Simulation summary

formula; space group; case; method; volume per atom [Å3/atom]; experimental value
GeBi2Se2Te2; #44; -; GGA-PBE; 33; -
PtSiCSn; #156; external pressure of 3 GPa; PET-OMat-S (machine-learned potential); 16; -
Mn6Ca2AsP4; #107; -; GGA-PBE; 15; -
YHf2; #166; -; GGA-PBEsol; 24; -
Mg2CaSb2; #164; -; GGA-PBE; 29; volume = 28.51 Å³/atom (diffraction)
ferroelectric orthorhombic ZrO2; -; ε_biax = +1% in the (001) plane; r²SCAN; 12; unstrained ZrO2 (Pca21): volume = 11.28 Å³/atom (diffraction)
cubic perovskite ZrSrO3; -; -; LAK; 15; ZrSrO3 (Pnma): volume = 13.79 Å³/atom (diffraction)
GaBiN2; #166; -; optB88-vdW; 13; -
Cd4YSbO4; #123; external pressure of 2.5 GPa; GGA-PBEsol; 17; -
InGaP2; P3m1; -; PBE+D3(BJ); 23; -
GaScSi2O7; #5; -; GGA-PBE; 11; -
TiMgO3; #12; ε_biax = +1% in the (001) plane; rigid-ion Morse (force field); 12; unstrained TiMgO3 (R-3): volume = 10.25 Å³/atom (diffraction)
ScGaN2; P3m1; -; GGA-PBE; 13; -
zinc-blende InSb; F-43m; -; GGA-PBE; 36; volume = 33.98 Å³/atom (diffraction)
rhombohedral Bi; R-3m; -; MACE-MPA-0 (machine-learned potential); 37; volume = 35.07 Å³/atom (78 K, diffraction)
Pd2CoHf3Ge3; #38; -; GGA-PBE; 17; -
ordered Bi2Se1.5Te1.5; #6; ε_biax = +0.5% in the (001) plane; SevenNet-0+D3(BJ) (machine-learned potential); 30; -
Ga5AlN6; P31m; -1% uniaxial strain along [11-20]; PET-OMat-S (machine-learned potential); 11; -
AgCrSe2; R-3m; -; GGA-PBE; 20; AgCrSe2 (R3m): volume = 20.66 Å³/atom (4 K, diffraction)
PtHfS4; #156; -; rev-vdW-DF2; 21; -
SnZnLi3; #160; +2.4% [0001] uniaxial strain; PET-MAD-S 1.6 (machine-learned potential); 17; -
InSnO3Br; Pmmm; -; GGA-PBEsol; 16; -
SnSi2Ge3; #156; +0.5% [0001] uniaxial strain; GFN1-xTB (tight binding); 25; -
TiZrNbHfO8; #82; -; GGA-PBE; 11; -